HSE06@PBE run on InTaS2Se2 (Pm), 2D sheet, thickness 1 layer finished: calculated band gap = 0.9 eV
HSE06@PBE run on (11-20) InAlSb2 surface (P3m1), 11.2 Å thick film finished: calculated band gap = 1.3 eV
DFT-PBEsol run on CrTaO4 (I41md), (110) surface, 4.7 Å film finished: calculated band gap = 0.7 eV [expt.: bulk CrTaO4 (alloy, P42/mnm): band gap = 2.82 eV (UV-vis diffuse reflectance)]
DFT-PBE run on W2Mo2Te7Se, 2D sheet finished: calculated band gap = 0.0 eV
GW (G0W0@PBEsol) run on SnSiO4 (Pmn2_1) finished: calculated band gap = 3.6 eV
DFT-PBE run on (11-20) KYS2 surface (R-3m), 6.1 Å thick film finished: calculated band gap = 1.8 eV [expt.: KYS2 (R-3m): band gap = 4.01 eV (doped, band edge in photoluminescence excitation)]
PW91+SOC run on B2 PtAl (Pm-3m) finished: calculated band gap = 0.0 eV [expt.: PtAl (cubic chiral B20 (FeSi type), P213): band gap = 0 eV (metallic, no gap)]
HSE06@PBE run on BiSbS3, 2D sheet finished: calculated band gap = 1.7 eV
DFT (LDA) run on Pt3Se5S (R3), 2D sheet, 3 monolayers finished: calculated band gap = 0.0 eV
DFT (LDA) run on (010) BaAg2TiS4 surface (I222), 7.0 Å thick film finished: calculated band gap = 1.2 eV
DFT-PBEsol run on (001) Li2MnCoAs2 surface (P-4m2), 6.2 Å thick film (remark: doubtful) finished: calculated band gap = 0.0 eV
DFT-PBE run on rorisite (CaFCl) (P4/nmm) finished: calculated band gap = 5.7 eV
DFT-r2SCAN run on (11-20) MgZn3O4 surface (R3m), 6.4 Å thick film finished: calculated band gap = 2.1 eV [expt.: MgZn3O4 (alloy, P63mc): band gap = 3.83 eV (film, optical absorption)]
DFT-PBEsol run on (110) NbTaMo2 surface (Fm-3m), 6.8 Å thick film finished: calculated band gap = 0.0 eV
WC run on (110) double perovskite Ba2ZnMoO6 surface, 11.6 Å thick film finished: calculated band gap = 1.9 eV
DFT-HSE06 run on Zr4S4Te3Se, 2D sheet finished: calculated band gap = 0.5 eV
DFT-HSE06 run on TiHf2S6, sheet finished: calculated band gap = 1.3 eV
PBE+D4 run on (110) rock salt LiH surface, 7.0 Å thick film finished: calculated band gap = 3.1 eV
DFT-r2SCAN run on Ti3SeS2 (Cm) finished: calculated band gap = 0.0 eV
revPBE+D3(BJ) run on Sr2CN2Cl2 (C2/m), (010) surface, 6.3 Å film finished: calculated band gap = 3.1 eV
DFT-PBE run on (001) SiGe surface (Pmma), slab thickness 16.8 Å, H-passivated finished: calculated band gap = 0.8 eV [expt.: Si0.5Ge0.5 (alloy, amorphous): optical gap = 1.45 eV (film, hydrogenated a-Si,Ge:H, about 50 at.% Ge, glow discharge, Tauc plot)]
DFT-r2SCAN run on GeSc2Se2Te2 (Imm2) finished: calculated band gap = 0.7 eV
WC run on LuNbSe6 (Pm) finished: calculated band gap = 0.0 eV
DFT-PBE run on (110) Fe2CoCu surface (Pmmm), 6.2 Å thick film finished: calculated band gap = 0.0 eV
r²SCAN+rVV10 run on (110) TiTaRu2 surface (P4/mmm), 6.5 Å thick film finished: calculated band gap = 0.0 eV
HSE06@PBE run on HfZr2S6 (C2/m) finished: calculated band gap = 1.6 eV
DFT-PBEsol run on (100) TaMnSi4 surface (C2/m), 11.7 Å thick film finished: calculated band gap = 0.0 eV
revTPSS run on TiRe2 (P6_3/mmc) finished: calculated band gap = 0.0 eV
DFT-HSE06 run on (010) Sc2InGaN4 surface (P2_1/m), 7.9 Å thick film finished: calculated band gap = 1.6 eV
DFT-PBEsol run on PbAs2O6 (P-31m) finished: calculated band gap = 2.0 eV
optB86b-vdW run on Bi4SSe3Te2 (C2/m), sheet, 2 layers finished: calculated band gap = 0.4 eV
DFT-HSE06 run on YAl2N3 (Cmc21) finished: calculated band gap = 3.5 eV